{"compound": "Pb6SeS3Te2", "space_group": "C2", "method": "GGA-PBEsol", "formation enthalpy [eV/atom]": -0.46}
{"compound": "zinc telluride", "space_group": "P6_422", "system": "Ti atom occupying a Zn lattice site, substitution level 1/12", "method": "GW (G0W0@r2SCAN)", "remark": "doubtful: the run may have ended in a false, metastable or unconverged electronic or spin state", "theoretical max. energy gap near EF [eV]": 1.051, "theoretical HOMO-LUMO gap [eV]": 0.110, "expt.": "undoped ZnTe (F-43m): band gap = 2.39 eV (2 K)"}
{"compound": "WAl5", "space_group": "P6_322", "system": "Pd atom occupying an Al lattice site (site 3 of 3), substitution level 1/30", "method": "r²SCAN", "substitutional energy [eV]": -0.66}
{"compound": "Pb2CdSnTe4", "space_group": "P2/m", "system": "As substituting for Te (next to 1 Cd, 3 Pb and 2 Sn), 6.25% As", "method": "r²SCAN", "remark": "doubtful: the cells may differ in a second way, such as a distortion that only some of them made, so their differences needn't come from the stated change", "lattice parameter along the a axis [angstrom]": 7.893, "unit-cell edge length b [angstrom]": 4.403, "cell length c [angstrom]": 7.986, "atomic volume change ΔΩ/Ω0 [%]": -0.175}
{"compound": "Zn7Al(100)", "space_group": "I4/mmm", "system": "3.9-Å-thick slab", "method": "PET-MAD-S 1.6 (machine-learned potential)", "γ_surf [J/m^2]": 1.00}
{"compound": "δ-Al3Ni2", "space_group": "P-3m1", "system": "Sn atom occupying an Al lattice site (11-fold site), substitution level 1/18", "method": "HSE", "DOS near EF (about ±0.4 eV) [states/eV per atom]": 0.210}
{"compound": "Nb4O5", "space_group": "P4_2/nmc", "system": "Lu atom occupying a Nb lattice site, substitution level 1/16", "method": "GGA-PBEsol", "substitutional energy [eV]": -1.13}
{"compound": "ThCrS3", "space_group": "Pnma", "method": "GGA-PBEsol", "remark": "not the ground state", "magnetic moment [μ_B/atom]": 0.47}
{"compound": "Sr4PbS5", "space_group": "I4/m", "system": "(110) surface, 13.3 Å film", "method": "OFR2", "CBM depth below vacuum [eV]": 1.36}
{"compound": "h-barium titanate", "system": "Sc atom occupying a Ti lattice site (site 1 of 2), substitution level 1/6", "method": "HSE", "remark": "doubtful: the cell's symmetry or starting geometry may have kept it from a lower structure", "theoretical max. energy gap near EF [eV]": 3.144, "theoretical HOMO-LUMO gap [eV]": 0.000, "expt.": "BaTiO3 (P4mm): band gap = 3.3 eV (n-type)"}
{"compound": "HfTiGe(10-10)", "space_group": "P-62m", "system": "6.1-Å-thick slab", "method": "r²SCAN", "average distance from each atom to its closest neighbor [angstrom]": 2.662, "extent of the slab's atomic coordinates along the surface normal [angstrom]": 4.583, "minimum interatomic distance [angstrom]": 2.583}
{"compound": "RhPd3Te6", "space_group": "R3", "method": "GGA-PBEsol", "lattice parameter along the a axis [angstrom]": 7.084, "cell length c [angstrom]": 16.06}
{"compound": "Ti4Al3", "space_group": "P6_3/m", "method": "HSE", "DOS near EF (about ±0.4 eV) [states/eV per atom]": 0.411}
{"compound": "NaTl2CrCl6(11-20)", "space_group": "P-3m1", "system": "10.3-Å-thick slab", "method": "GGA-PBEsol", "γ_surf [J/m^2]": 0.10}
{"compound": "LaYNi2Ge4", "space_group": "Amm2", "method": "r2SCAN+rVV10", "DOS near EF (about ±0.2 eV) [states/eV per atom]": 0.413}
{"compound": "Ca6S5", "space_group": "C2/m", "system": "Cl atom occupying a S lattice site (site 3 of 3), substitution level 1/15", "method": "HSE", "theoretical max. energy gap near EF [eV]": 2.310, "theoretical HOMO-LUMO gap [eV]": 0.000}
{"compound": "Mo5Sb4", "space_group": "I4/m", "system": "Si atom occupying a Sb lattice site, substitution level 1/12", "method": "r2SCAN+rVV10+SOC", "DOS near EF (about ±0.4 eV) [states/eV per atom]": 0.544}
{"compound": "titanium trialuminide", "space_group": "I4/mmm", "system": "Hf atom occupying a Ti lattice site (site 1 of 2), 12.5% Hf doping", "method": "vdW-DF-C09", "DOS near EF (about ±0.4 eV) [states/eV per atom]": 0.375}
{"compound": "InAl2Ga3PAs5", "space_group": "Cm", "method": "GGA-PBEsol", "directionally averaged hole effective mass (harmonic mean) [m0]": 0.121, "alloy formation enthalpy from the Cm parent compounds InAl5PAs5 and InGa5PAs5 [meV/atom]": 1.808}
{"compound": "Hg2Zn2SeTe3", "space_group": "Pm", "system": "Cl atom occupying a Se lattice site (site 1 of 2), substitution level 1/4", "method": "HSE", "remark": "doubtful: it includes the strain energy of another functional's geometry", "substitutional energy [eV]": 0.69}
{"compound": "CoNiGe(110)", "space_group": "Pmc2_1", "system": "10.0-Å-thick slab", "method": "HISS", "remark": "doubtful: it includes the strain energy of another functional's geometry", "γ_surf [J/m^2]": -0.83}
{"compound": "Zr2Ta3C5", "space_group": "R-3m", "method": "optB88-vdW", "DOS near EF (about ±0.4 eV) [states/eV per atom]": 0.283}
{"compound": "ScZrSi", "space_group": "P4/nmm", "system": "neutral vacancy on the Zr sublattice, relative to the pure elements, supercell of 24 atoms", "method": "vdW-DF2", "remark": "doubtful: it includes the strain energy of another functional's geometry", "formation energy [eV]": 0.80}
{"compound": "Mg2CdZnSe4", "space_group": "P3m1", "system": "neutral vacancy on the Cd sublattice, relative to the pure elements, supercell of 32 atoms", "method": "LDA", "remark": "doubtful: it includes the strain energy of another functional's geometry", "formation energy [eV]": 3.42}
{"compound": "Tl2WBr6", "space_group": "I4/m", "system": "(101) surface, 5.9 Å film", "method": "GGA-PBEsol", "DOS near EF (about ±0.2 eV) [states/eV per atom]": 1.137}
{"compound": "CaNi2In2", "space_group": "P-1", "method": "PET-OMat-S (machine-learned potential)", "Voigt–Reuss–Hill shear modulus [GPa]": 23.83, "E_Hill [GPa]": 63.70, "Poisson's ratio (Voigt–Reuss–Hill average)": 0.337, "polycrystalline longitudinal elastic wave velocity vl [km/s]": 3.929, "aggregate shear-wave velocity VS [km/s]": 1.950, "Debye temperature ΘD from the average sound velocity [K]": 238.0}
{"compound": "Ti2Si3C5", "space_group": "Imm2", "system": "neutral antisite Si on the Ti sublattice, relative to the pure elements, supercell of 50 atoms", "method": "LDA", "remark": "doubtful: it includes the strain energy of another functional's geometry", "formation energy [eV]": 0.02}
{"compound": "BaAl2S2Se2", "space_group": "Cccm", "system": "As atom occupying a S lattice site, substitution level 1/8", "method": "mBEEF", "net spin magnetic moment per cell [μB]": 1, "largest local spin magnetic moment μ_spin [μB]": 0.350}
{"compound": "SrPd2SnAs", "space_group": "P4/nmm", "system": "neutral Sn vacancy, 30-atom cell", "method": "r²SCAN", "average outward movement of the atoms coordinating the defect site [angstrom]": -0.213, "largest displacement of a host atom [angstrom]": 0.319}
{"compound": "MgCdS2", "space_group": "Pmmn", "system": "(010) surface, 7.9 Å film", "method": "r²SCAN", "CBM depth below vacuum [eV]": 3.85}
{"compound": "In4GaP4Sb(010)", "space_group": "Imm2", "system": "8.4-Å-thick slab", "method": "r²SCAN", "theoretical min. direct gap [eV]": 0.809}
{"compound": "SrIrCoSi2", "space_group": "I-4m2", "method": "GGA-PBEsol", "formation enthalpy [eV/atom]": -0.73}